Formula	Space group	Theory	Electronic band gap at the r2SCAN level without SOC [eV]	experimental value
NaLiCu2O4 (sodium lithium copper oxide)	Cm	DFT (r2SCAN)	0.35	-
C13H13N3O2S	P-1	DFT (r2SCAN)	2.82	-
SrMgCl4 (strontium magnesium chloride)	I41/a	DFT (r2SCAN)	6.09	-
Ca(BF4)F	C2/c	DFT (r2SCAN)	7.70	-
CsTiSeS2	P-1	DFT (r2SCAN)	1.13	-
Fr3Al2H9	P63/mmc	DFT (r2SCAN)	3.56	-
La3PtGa5O14 (lanthanum platinum gallium oxide)	P321	DFT (r2SCAN)	2.81	-
Na2SrZn2O4 (sodium strontium zinc oxide)	C2/m	DFT (r2SCAN)	2.23	-
C32H16I2N8Sn	P-1	DFT (r2SCAN)	1.17	-
C14H21NO3Si	P-1	DFT (r2SCAN)	2.42	-
BaH4I2O10·2H2O	C2/c	DFT (r2SCAN)	2.94	-
low-temperature orthorhombic ammonia borane (NH3BH3)	-	DFT (r2SCAN)	6.52	-
C8H7N3OS	P21/c	DFT (r2SCAN)	2.20	-
Ca4SiI4	C2/m	DFT (r2SCAN)	0.80	-
ordered Mg0.75Hg0.25Po	P-43m	DFT (r2SCAN)	0.67	-
Sr2AgAs (strontium silver arsenide)	Fm-3m	DFT (r2SCAN)	0.23	-
K2Cu2MgCl6 (potassium copper magnesium chloride)	C2/m	DFT (r2SCAN)	2.42	-
NaSr2BiS4 (sodium strontium bismuth sulfide)	Imma	DFT (r2SCAN)	2.18	-
CaMgSi (calcium magnesium silicide)	P21/m	DFT (r2SCAN)	0.28	CaMgSi (Pnma): band gap 0.26 eV (photoemission)
Ag3PTe4	Pmn21	DFT (r2SCAN)	0.18	-
La2TaO4Cl3	Pmmn	DFT (r2SCAN)	4.35	-
orthorhombic inverse perovskite Ca3GeO	Pnma	DFT (r2SCAN)	0.43	Ca3GeO (Imma): optical gap 0.8 eV (from a Tauc plot for a direct gap, at room temperature, by diffuse reflectance, on a pressed powder)
TiTeSe4	P2/m	DFT (r2SCAN)	0.24	-
C14H16O2Pd	C2221	DFT (r2SCAN)	2.32	-
Y3In2Ga3O12 garnet	-	DFT (r2SCAN)	3.53	Y3In2Ga3O12 (Ia-3d): band gap 4.96 eV (powder, Cr3+-doped phosphor host)
FrBrCl3	P1	DFT (r2SCAN)	2.63	-
NaSb3O4Br2	Amm2	DFT (r2SCAN)	1.97	-
Zn2PdCl8 (zinc palladium chloride)	C2/m	DFT (r2SCAN)	1.35	-
Cs2LiF3	C2/m	DFT (r2SCAN)	6.88	-
NaMgBeF5	C2/c	DFT (r2SCAN)	8.12	-
C20H18O2	P-1	DFT (r2SCAN)	3.78	-
Fr2NbOF5	I4mm	DFT (r2SCAN)	5.02	-